First-principles data

AlAuNb (P-6m2) by DFT (r2SCAN) → ρ(300 K) 70.7 μΩ-cm
Heusler Ga2LiRh by DFT (r2SCAN) (remark: doubtful: two programs disagree under PBEsol) → ρ(300 K) 16.8 μΩ-cm
CoO2Pd delafossite by DFT (r2SCAN) → ρ(300 K) 4.8 μΩ-cm [experiment: resistivity = 3.1 μΩ cm (delafossite 3R, in the basal plane, 295 K, four-wire transport on focused-ion-beam-patterned crystal)]
HfIr2Zn (Fm-3m) by DFT-PBEsol → ρ(300 K) 9.0 μΩ-cm
ordered Ga0.25Al0.75 (C2/m) by DFT-PBEsol → ρ(300 K) 4.0 μΩ-cm
Ir7Ru (Fm-3m) by DFT-PBEsol → ρ(300 K) 5.1 μΩ-cm
Ba2Cu3P (Pmm2) by DFT (r2SCAN) → ρ(300 K) 35.8 μΩ-cm
GeZr (P63/mmc) by DFT-PBEsol → ρ(300 K) 27.7 μΩ-cm [experiment: GeZr (Pnma): resistivity = 61.8 μΩ cm (298 K)]
CNVW (Amm2), on the lattice of NbWCN by DFT (r2SCAN) (remark: doubtful) → ρ(300 K) 34.2 μΩ-cm
MoNi2TiZn2 (P-3m1) by DFT-PBEsol → ρ(300 K) 27.4 μΩ-cm
TiTaSi4 (F222) by DFT-PBEsol → ρ(300 K) 11.5 μΩ-cm
HfMgZn2 (Fm-3m) by DFT-PBEsol → ρ(300 K) 12.0 μΩ-cm
CN2Ta5V (P3m1) by DFT-PBEsol → ρ(300 K) 27.6 μΩ-cm
Sc2SbTe (R-3m), on the lattice of Sc2SbSe by DFT-PBEsol → ρ(300 K) 18.5 μΩ-cm
AuCu5 (P-62m) by DFT (r2SCAN) → ρ(300 K) 3.2 μΩ-cm
GeIrMgRu (F-43m) by DFT-PBEsol → ρ(300 K) 4.7 μΩ-cm
V3MoSi2 (Fmm2) by DFT-PBEsol → ρ(300 K) 61.6 μΩ-cm
C2TaZr (R3m) by DFT-PBEsol → ρ(300 K) 53.6 μΩ-cm
GeTaY (P4/nmm) by DFT-PBEsol → ρ(300 K) 59.6 μΩ-cm
TiW2 (P-3m1) by DFT (r2SCAN) → ρ(300 K) 15.7 μΩ-cm
CuNiP (F-43m) by DFT-PBEsol → ρ(300 K) 7.4 μΩ-cm
C3NZr4 (P4/mmm) by DFT-PBEsol → ρ(300 K) 18.7 μΩ-cm
MoRh (P4/mmm) by DFT-PBEsol → ρ(300 K) 6.3 μΩ-cm
ZrPdGe2 (P4/nmm), on the lattice of ZrAuGe2 by DFT (r2SCAN) → ρ(300 K) 56.3 μΩ-cm